{"compound": "B2 AlSc", "space_group": "Pm-3m", "method": "optB86b-vdW", "electronic density of states near the Fermi level (within about 0.2 eV) [states/eV per atom]": 0.403, "avg. Fermi velocity vF [10⁵ m/s]": 4.509}
{"compound": "MoS₂", "system": "sheet, +1.2% biaxial strain in its plane", "method": "PBEsol", "valence band maximum below the vacuum level [eV]": 5.92}
{"compound": "C₂NbTa", "space_group": "Pmm2", "method": "MACE-MPA-0 (machine-learned potential)", "bulk modulus K [GPa]": 316}
{"compound": "Mg₄O₇Zn₃", "space_group": "R-3m", "system": "+2.4% biaxial strain in the (0001) plane, other dimensions held", "method": "r2SCAN", "CBM effective mass [mₑ]": 0.36}
{"compound": "MoSSe", "space_group": "P3m1", "system": "+1.5% biaxial strain in the (0001) plane", "method": "PBE+D3(BJ)", "ΔE vs. the undeformed cell [meV/atom]": 5.831, "average in-plane stress (σxx + σyy)/2 (tensile > 0) [GPa]": 3.533}
{"compound": "ZrNbSiN", "space_group": "R3m", "method": "LDA", "ΔEf [eV/atom]": -1.06}
{"compound": "AlCMn₃", "space_group": "Pm-3m", "system": "spins ferromagnetic", "measured": "AlCMn3 (Pm-3m): net moment = 0.72 μB/atom (extrapolated to 0 K, from the saturation magnetisation, on an induction-melted alloy)", "method": "PBE", "net magnetization [μB/atom]": 0.78}
{"compound": "MoSi₆W₂", "space_group": "C2/m", "system": "-0.5% biaxial strain in the (010) plane", "method": "MACE-MPA-0 (machine-learned potential)", "ΔE vs. the undeformed cell [meV/atom]": 1.284, "average in-plane stress (σxx + σyy)/2 (tensile > 0) [GPa]": -3.044}
{"compound": "cubic perovskite BaNbO₃", "space_group": "Pm-3m", "measured": "volume = 13.18 Å³/atom (diffraction)", "method": "CHGNet 0.3.0 (machine-learned potential)", "average volume per atom [Å^3/atom]": 14.3}
{"compound": "NbO₈TiZr₂", "space_group": "C222", "method": "PBEsol", "ΔEf [eV/atom]": -3.16}
{"compound": "face-centered cubic W", "method": "PBE", "remark": "doubtful: the cell is unstable against strain in DFT", "C11 [GPa]": 81.76, "C12 [GPa]": 384.7, "C44 [GPa]": -138.3}
{"compound": "Ge₂MnScSi", "space_group": "Cmmm", "method": "PBE", "average volume per atom [Å^3/atom]": 17.2}